Crystal; Space group; System; Functional; Remark; Result; measured
Zn2(SeO3)(SeO4); P1; (01-1) surface; r2SCAN meta-GGA; may be polar; surface energy per unit area 0.79 J m-2; -
Na2HfGeO5; P21/c, monoclinic; ISPIN = 1; r2SCAN meta-GGA; -; enthalpy of formation -2.57 eV per atom; -
Li23(O2)24; C2/m, monoclinic; -; r2SCAN meta-GGA; the magnetic order is undecided; net magnetization 0.35 μB/atom; -
V2O3; P-1; -; r²SCAN+U; -; "largest atomic magnetic moment 1.44 μB; magnetisation μ_0M 0.00 T; energy gain of the FM state over the most stable alternative spin configuration -12 meV per magnetic atom"; V2O3 (monoclinic, C2/c): ordered moment 1.2 μB (for V, low-temperature insulating phase)
NaMoSi2O6; P-1, triclinic; (10-1) surface; r2SCAN meta-GGA; -; ionization potential 4.45 eV; -
Ti2MnNiSi2; P21/m, monoclinic; double counting: fixed, bands: pbesol, kelvin: 600; PBEsol+DMFT at 600 K with a fixed double counting; -; minimum of the magnetic-ion character at the VBM and at the CBM (DMFT, 0 if gapless or if the gap is set by a wide band) 0.00 %; -
TaNbSi2N6; Pm, monoclinic; -; r2SCAN meta-GGA; -; "mass per unit volume 5.89 g/cm^3; decomposition energy ΔE_d (compound minus competing phases) 82 meV/atom; energy of cohesion 6.39 eV per atom"; -
MoMnP; Pnma, orthorhombic; -; r2SCAN meta-GGA; -; K_0 200 GPa; -
Cu2V2O7; Fdd2; -; r²SCANh; -; calculated E_gap 2.81 eV; band gap 2.13 eV (powder, diffuse reflectance)
Hg3ZnTe4; I-42m; (102) surface; r²SCAN+rVV10; -; surface energy per unit area 0.30 J m-2; -
La3Pt2CuAu3; P-62m, hexagonal; -; r2SCAN meta-GGA; -; "mass per unit volume 12.20 g/cm^3; energy of cohesion 5.09 eV per atom; electronic density of states at the Fermi level N(E_F) 0.595 per eV per atom"; -
Fe5AsN4; I-4m2, tetragonal; -; r²SCAN+rVV10; -; cell volume per atom 12.2 Å3/atom; -
Cu3MoO6; P21/c, monoclinic; -; r2SCAN meta-GGA; -; net magnetization 0.10 μB/atom; -
Li4AgO3; Pmmm, orthorhombic; double counting: following, bands: r2scan, kelvin: 600; r²SCAN+DMFT at 600 K; -; relative spectral weight of the magnetic ions at the poorer edge of that gap 35 %; -
LaSc3S6; P21/c, monoclinic; ISPIN = 1; r²SCAN+rVV10; -; "mass per unit volume 3.52 g/cm^3; energy of cohesion 5.85 eV per atom"; -
LiBe3BO5; Pmn21, orthorhombic; -; diffusion Monte Carlo on cohesion (with LDA's fixed nodes); -; DMC cohesive energy 6.02 eV per atom; -